According to r2SCANh, monoclinic K$_{3}$NaLuTaO$_{6}$ in C2, #5 has a theoretical minimum direct band gap of 5.55 eV and a ρ$_{calc}$ of 5.70 g cm⁻³.

According to HSE06 hybrid DFT, K2BiVO6 in Pnma has a theoretical minimum direct band gap of 2.83 eV.

At the HSE06+D3 level, triclinic GeTe$_{2}$S$_{8}$O$_{18}$F$_{6}$ in P$\bar{1}$, #2 shows a theoretical minimum direct band gap of 2.15 eV and a ρ$_{calc}$ of 2.88 g cm⁻³.

According to HSE06 hybrid DFT, orthorhombic K$_{2}$Se$_{3}$ (potassium triselenide) in Cmc2$_{1}$, #36 has a theoretical minimum direct band gap of 1.62 eV and a bandgap calculated with spin–orbit coupling (SOC) of 1.49 eV.

According to HSE06 hybrid DFT, LiAlGeSi6As2 in P3m1 has a theoretical minimum direct band gap of 0.24 eV.

At the r2SCAN+U level, monoclinic FePt$_{2}$SbO$_{8}$ in P2, #3 shows a theoretical minimum direct band gap of 1.08 eV.

At the r2SCAN0 level, Rb3Ba2WReSiO12 in P-1 shows a theoretical minimum direct band gap of 3.81 eV, a ρ$_{calc}$ of 4.57 g cm⁻³ and a ΔE vs. competing phases of 79 meV/atom.

At the HSE06 hybrid DFT level, rhombohedral B$_{9}$C$_{2}$N$_{9}$ in R3m, #160 shows a theoretical minimum direct band gap of 7.04 eV, a ρ$_{calc}$ of 3.54 g cm⁻³ and a ΔE vs. competing phases of 88 meV/atom.

According to HSE06 hybrid DFT, orthorhombic CaTa$_{3}$ON$_{5}$ in Iba2, #45 has a theoretical minimum direct band gap of 1.50 eV, a bandgap calculated with spin–orbit coupling (SOC) of 1.14 eV, a ρ$_{calc}$ of 8.99 g cm⁻³ and a ΔE vs. competing phases of 114 meV/atom.

According to r2SCAN+rVV10, rock-salt CaTe in Fm-3m has a theoretical minimum direct band gap of 3.01 eV.

According to r2SCAN meta-GGA, orthorhombic LiBa$_{3}$Nb$_{2}$O$_{5}$(BO$_{3}$)$_{2}$F in Imm2, #44 has a theoretical minimum direct band gap of 2.81 eV.

Experiment gives BiSb3Te6 (alloy, R-3m) a band gap of 0.17 eV (FTIR absorption edge). According to HSE06 hybrid DFT, monoclinic BiSb$_{3}$Te$_{6}$ in C2/m, #12 has a theoretical minimum direct band gap of 0.55 eV.

According to HSE06 hybrid DFT, tetragonal Cd$_{3}$ZnS$_{4}$ in I$\bar{4}$2m, #121 has a theoretical minimum direct band gap of 2.32 eV.

According to HSE06 hybrid DFT, trigonal Zn$_{4}$GeTe$_{5}$ in P3m1, #156 has a theoretical minimum direct band gap of 1.88 eV.

At the HSE06 hybrid DFT level, orthorhombic ThOs$_{2}$P$_{2}$ in Pnma, #62 shows a theoretical minimum direct band gap of 0.75 eV.

According to HSE06 hybrid DFT, hexagonal BiMgCdAlTe$_{2}$ in P6$_{3}$mc, #186 has a theoretical minimum direct band gap of 1.02 eV.

At the r2SCAN+U level, monoclinic Ba$_{7}$Mn$_{4}$O$_{15}$ in P2$_{1}$/c, #14 shows a theoretical minimum direct band gap of 2.35 eV.

According to HSE06 hybrid DFT, orthorhombic CsCuHfTe$_{3}$ in Cmcm, #63 has a theoretical minimum direct band gap of 0.32 eV.

As measured, Mg2SiO4 (forsterite, Pnma) has a band gap of 7.8 eV. At the HSE06 hybrid DFT level, trigonal Mg$_{2}$SiO$_{4}$ (magnesium orthosilicate) in P$\bar{3}$m1, #164 shows a theoretical minimum direct band gap of 6.67 eV.

Experimentally, Sc2O3 (Ia-3) has a band gap of 6.0 eV (cubic) and a density of 3.864 g/cm³ (body-centred cubic). According to r2SCANh, cubic scandia in Ia$\bar{3}$, #206 has a theoretical minimum direct band gap of 5.40 eV, a ρ$_{calc}$ of 3.87 g cm⁻³ and a ΔE vs. competing phases of -958 meV/atom.

At the HSE06 hybrid DFT level, trigonal KPrSnSe$_{3}$ in P3m1, #156 (remark: 4f levels left out) shows a theoretical minimum direct band gap of 2.40 eV and a bandgap calculated with spin–orbit coupling (SOC) of 1.85 eV.

At the r2SCANh level, cubic NiO$_{2}$ (nickel dioxide) in Fd$\bar{3}$m, #227 shows a theoretical minimum direct band gap of 2.61 eV, a ρ$_{calc}$ of 5.09 g cm⁻³ and a ΔE vs. competing phases of 161 meV/atom.

At the HSE06 hybrid DFT level, orthorhombic BeS (beryllium sulfide) in Imm2, #44 shows a theoretical minimum direct band gap of 3.14 eV.

At the HSE06 hybrid DFT level, GeW2S6 in P-3m1 shows a theoretical minimum direct band gap of 1.97 eV.